Benchmark for α-eucryptite (LiAlSiO4) (R3)

### Volume
| source | value | notes |
|---|---|---|
| measured | 11.38 Å³/atom | diffraction |
| PBE0 | 11.25 Å³/atom | calculated |
| r²SCAN | 11.21 Å³/atom | calculated |
| HSE | 11.26 Å³/atom | calculated |